First-principles data

compound	symmetry	system	functional	result	expt.
Pd4Se3S5	R3	+0.8% biaxial strain in the (0001) plane	GGA-PBE	density of states within about 0.4 eV of the Fermi level 0.601 states/eV per atom; energy relative to the unstrained cell 0.895 meV/atom; mean in-plane stress, positive in tension 0.934 GPa	-
La3InB	Pm-3m	-	GGA-PBE	volume 30.4 Å³ per atom	-
SnPtS4	-	sheet, +1% biaxial strain in its plane	HSE06@PBE	ionization potential 6.80 eV	-
In$_2$TeS	R-3m, rhombohedral	-	PET-OMAD-S (machine-learned potential)	volume 25.4 Å³ per atom	-
Sc$_2$In$_2$AlN$_5$	R3m, rhombohedral	-	PET-OMAD-S (machine-learned potential)	bulk modulus 192 GPa	-
rock-salt PbSe	Fm-3m	-	GGA-PBE	hole mass (harmonic mean over directions) 0.133 m_e	hole mass = 0.34 m_e (halite)
FeCoPtNi	Pm	-1.5% uniaxial strain along [100]	r²SCAN	net magnetic moment 1.46 μB per atom	unstrained Fe0.25Co0.25Ni0.25Pt0.25 (alloy, Fm-3m): saturation moment per atom = 1.456 μB (50 K, isothermal magnetization curve)
Tl3NbS2Se2	Fmm2	-2.4% biaxial strain in the (001) plane	GGA-PBEsol	volume 27.4 Å³ per atom	-